DFT results

tetragonal PdGeRuO6 in No. 102 by r2SCAN → Ru 4d orbital occupancy per atom 5.8, occupied Ru 4d band center relative to the valence band maximum -3.38 eV, O 2p orbital occupancy per atom 4.9, occupied O 2p band center relative to the valence band maximum -4.24 eV
monoclinic TiVS3 in No. 11 by r2SCAN → shear modulus 47.1 GPa, modulus of elasticity in tension 115 GPa, Poisson's ratio (μ) 0.22, D_calc 3.69 g/cm3, B 67.6 GPa, universal anisotropy index (5G_V/GR + KV/KR − 6) 0.46
tetragonal Sc5RhPt4 in No. 123 by r2SCAN → L* (CIELAB colour) 78, CIELAB a* -2, b* 43, CIE 1976 a,b chroma 43
orthorhombic HfZr5Ru6 in No. 71 by r2SCAN → L* (CIELAB colour) 76, CIELAB a* 2, b* 2, CIE 1976 a,b chroma 3
La2Ag3ZnGa4 in P-4m2 by r2SCAN → mean La Bader volume 23.3 Å3, mean Ag Bader volume 22.4 Å3, mean Zn Bader volume 17.9 Å3, mean Ga Bader volume 19.1 Å3
monoclinic Ag2GaSn in No. 11 by r2SCAN → Ag 4d orbital occupancy per atom 9.7, occupied Ag 4d band centre relative to EF -5.32 eV, Ga 4s orbital occupancy per atom 1.5, occupied Ga 4s band centre relative to EF -5.98 eV, Ga 4p orbital occupancy per atom 2.2, occupied Ga 4p band centre relative to EF -3.36 eV
monoclinic Li4ZnReO6 in No. 5 by HSE06 → theoretical direct gap Eg^dir 1.66 eV
Ca3Al5 in Cmcm by r2SCAN → width of the energy range where the principal components of Re ε differ in sign 0.00 eV, ⟨ε2^inter⟩ (800–2500 nm) 32
HgCd2S3 in Cc by r2SCAN+rVV10 → bulk/shear modulus ratio 4.15, longitudinal wave velocity 3.80 km s⁻¹, S-wave velocity VS 1.62 km s⁻¹, average sound speed v_avg 1.83 km s⁻¹, Debye temperature (ΘD) 186 K, minimum lattice contribution to the thermal conductivity 0.46 W m-1 K-1
tetragonal YCuZnSi2 in No. 119 by r2SCAN → EFG tensor eigenvalue Vzz for Zn -2.40 ×10²¹ V/m², η of the EFG at Zn 0.00, abs(CQ) for Zn 7.08 MHz, max. NQR freq. (Zn) 2.12 MHz, EFG tensor eigenvalue Vzz for Si 1.84 ×10²¹ V/m², η of the EFG at Si 0.42
cubic V2CrMn in No. 216 by r2SCAN → theoretical energy band gap 0.00 eV
monoclinic Y4Ga2Sn5 in No. 10 by r2SCAN → Im ε_inter at ħω = 0.5 eV 38, Im ε_inter at ħω = 0.75 eV 30, Im ε_inter at ħω = 1 eV 29, Im ε_inter at ħω = 1.25 eV 35, Im ε_inter at ħω = 1.5 eV 34, Im ε_inter at ħω = 2 eV 22
tetragonal AgFeBr4 in No. 112 by r2SCAN+U+rVV10 → average spin moment per Fe atom including induced moments 5 μ_B
tetragonal Ti10VBi5 in No. 97 by r2SCAN → shear modulus 52.1 GPa, modulus of elasticity in tension 132 GPa, Poisson's ratio (μ) 0.27, D_calc 8.41 g/cm3, B 94.2 GPa, universal anisotropy index (5G_V/GR + KV/KR − 6) 0.40
hexagonal Ti2Pd2InGa in No. 187 by r2SCAN → C11 252 GPa, C12 130 GPa, C13 80.8 GPa, C33 185 GPa, C44 33.1 GPa
hexagonal Ba2PdAuSb2 in No. 187 by r2SCAN+rVV10 → width of the energy range where the principal components of Re ε differ in sign 0.26 eV, ⟨ε2^inter⟩ (800–2500 nm) 11
monoclinic Ag3Al4 in No. 12 by r2SCAN → incompressibility 100 GPa
tetragonal Cu5ZnGa2 in No. 123 by r2SCAN → ħω_p 8.62 eV, √⟨v_F²⟩ 12.6 ×10⁵ m/s, resistivity–mean free path product (ρλ) 8.43 ×10⁻¹⁶ Ω m², lowest plasma frequency ωp 8.36 eV, maximum plasma energy ħω_p 8.74 eV, resistivity scaling figure of merit ρλ for the best axis 8.18 ×10⁻¹⁶ Ω m²
Mg12Ag2Ga5 in C2/m by r2SCAN → ħω_p 4.22 eV, √⟨v_F²⟩ 6.61 ×10⁵ m/s, resistivity–mean free path product (ρλ) 19.8 ×10⁻¹⁶ Ω m², lowest plasma frequency ωp 3.59 eV, maximum plasma energy ħω_p 4.93 eV, resistivity scaling figure of merit ρλ for the best axis 14.9 ×10⁻¹⁶ Ω m²
Zr6Al2P in P-62m by r2SCAN → shear modulus 59.9 GPa, modulus of elasticity in tension 154 GPa, Poisson's ratio (μ) 0.29, D_calc 5.70 g/cm3, B 119 GPa, universal anisotropy index (5G_V/GR + KV/KR − 6) 0.77
triclinic TlInP2Se6 in No. 2 by r2SCAN+rVV10 → C11 61.9 GPa, C12 9.1 GPa, C13 13.7 GPa, C22 26.3 GPa, C23 14.0 GPa, C33 60.6 GPa
monoclinic RhTeAt in No. 12 by r2SCAN+rVV10 → average electron effective mass 0.26 m0
cubic TiZn7 in No. 225 by r2SCAN (remark: metallic, and in good metals electrons carry most of the heat) → bulk/shear modulus ratio 2.83, longitudinal wave velocity 4.46 km s⁻¹, S-wave velocity VS 2.19 km s⁻¹, average sound speed v_avg 2.45 km s⁻¹, Debye temperature (ΘD) 299 K, minimum lattice contribution to the thermal conductivity 0.82 W m-1 K-1
monoclinic C5H6ClN3O in No. 14 by r2SCAN+rVV10 → cell volume per atom 10.0 Å^3/atom; vs observed: volume 10.41 Å³/atom (100 K, diffraction)